First-principles data

| compound | space group | case | expt. | functional | calculated bandgap energy [eV] |
|---|---|---|---|---|---|
| K2HfBrI5 | I4mm | - | - | DD-r2SCANH+SOC | 3.75 |
| AgBr3 | R-3m | - | - | rSCAN | 0.44 |
| Hf2TiGeO8 | Cmm2 | - | - | DFT-PBEsol | 2.13 |
| nickel monotelluride (NiTe) | R-3m | - | - | r2SCAN+rVV10 | 0.00 |
| NbW3Al4 | Pm | on the lattice of Ti3NbAl4 | - | DFT-r2SCAN | 0.00 |
| TaAuNi2 | I4/mmm | in the TaRhNi2 lattice | - | rMS-RPBEl | 0.00 |
| Sc2BiSbSe4Te2 | Cm | - | - | HSE06+D3(BJ) | 0.88 |
| Cs3HF2 | P-3m1 | - | - | HISS | 4.66 |
| lead disulfide (PbS2) | Pnnm | - | - | AM05 | 0.56 |
| Al3GaP2As2 | Amm2 | uniaxially strained by -0.8% along [100] | - | HISS | 2.14 |
| Ni3Cu2Pt | C2/m | - | - | DFT-HSE06 | 0.00 |
| NaSc2BiO6 | R3 | at 16 GPa | - | DFT-PBEsol | 2.09 |
| LaNiCu2 | R-3m | - | - | WC | 0.00 |
| Mg2Zn3CdS2Se4 | P1 | -3% biaxial strain parallel to (100) | - | DD-RSH-CAM | 3.48 |
| Ti2CuPd5 | I4/mmm | -3.6% biaxial strain parallel to (001) | - | DFT-r2SCAN | 0.00 |
| Ti2Co | I4/mcm | - | Ti2Co (Fd-3m): band gap 0 eV (a metal, no gap) | DFT-HSE06 | 0.00 |
| WIrGe | F-43m | - | - | vdW-DF3-opt2 | 0.00 |
| diplatinum silicide (Pt2Si) | I4/mmm | +2% strain along the [001] axis, no transverse cell relaxation | - | DFT-HSE06 | 0.00 |
| Pd2Cu3In3 | P-62m | in the Pd2Au3In3 lattice | - | AM05 | 0.00 |
| Cd2Hg3STe4 | Cm | - | - | PBEsol0+SOC | 0.72 |
| Tl2Ga2AlSb5 | R3m | - | - | HSEsol | 0.00 |
| MgZn2Se3 | P31m | in the MgZn2S3 lattice | - | DFT-r2SCAN | 2.80 |
| rhombohedral Bi | R-3m | +0.8% biaxial strain in the (11-20) plane | unstrained Bi (R-3m): smallest direct gap 0.01 eV (semimetal, gap at L point, approximate) | DFT-HSE06 | 0.00 |
| Hg3SeTe2 | Imm2 | - | - | DFT-HSE06 | 0.00 |